r2SCAN+rVV10 predicts that hafnium tin carbide MAX phase has an average volume per atom of 17.1 Å³ per atom.

MS2 predicts that orthorhombic LuNi in Pnma has an average volume per atom of 18.1 Å³ per atom.

DFT-PBEsol predicts that zirconium nickel tin half-Heusler has an average volume per atom of 18.6 Å³ per atom. In experiments on ZrNiSn (F-43m), the volume is 18.91 Å³/atom (diffraction).

optB88-vdW gives A15 V3Ge in Pm-3n an average volume per atom of 13.4 Å³ per atom. In the lab, it shows a volume of 13.61 Å³/atom (diffraction).

r2SCAN-L predicts that Ru2Ge3 in P-4c2 has an average volume per atom of 15.5 Å³ per atom. Measurements on it find a volume of 14.76 Å³/atom (diffraction).

r2SCAN0 predicts that cubic europium hexaboride in Pm-3m has an average volume per atom of 10.3 Å³ per atom. Experiment gives EuB6 (Pm-3m) a volume of 10.51 Å³/atom (diffraction).

B3LYP gives lanthanum orthoferrite perovskite in Pnma an average volume per atom of 12.5 Å³ per atom. In the lab, it shows a volume of 12.14 Å³/atom (275 K, diffraction).

MS2 predicts that alpha-disodium tetraborate in P-1 has an average volume per atom of 11.2 Å³ per atom. Experiment gives it a volume of 10.13 Å³/atom (diffraction).

revPBE+D3 predicts that triclinic TlInP2Se6 in P-1 (remark: D3 may have made this false) has an average volume per atom of 26.8 Å³ per atom. Experiment gives TlInP2Se6 (P-1) a volume of 26.06 Å³/atom (175 K, diffraction).

r2SCAN+D4 gives Li2ZrF6 in P-31m an average volume per atom of 10.9 Å³ per atom. As measured, Li2ZrF6 (P-31m) has a volume of 11.12 Å³/atom (diffraction).

r2SCANh predicts that L12 ScPt3 in Pm-3m has an average volume per atom of 15.6 Å³ per atom. As measured, ScPt3 (Pm-3m) has a volume of 15.50 Å³/atom (diffraction).

RPBE predicts that alpha-ferrous orthosilicate has an average volume per atom of 11.4 Å³ per atom. In experiments on it, the volume is 10.91 Å³/atom (77 K, diffraction).

rev-vdW-DF2 gives cubic Laves phase LuAl2 an average volume per atom of 19.1 Å³ per atom.

optB88-vdW gives monoclinic Ag2In2GeSe6 in Cc an average volume per atom of 26.9 Å³ per atom. As measured, it has a volume of 25.76 Å³/atom (diffraction).

HSE06+D3 predicts that geversite (platinum diantimonide) has an average volume per atom of 21.5 Å³ per atom. Experiment gives it a volume of 22.28 Å³/atom (diffraction).

revPBE+D3 gives tetragonal TlInSe2 in I4/mcm an average volume per atom of 27.3 Å³ per atom. Measurements on it find a volume of 27.90 Å³/atom (diffraction).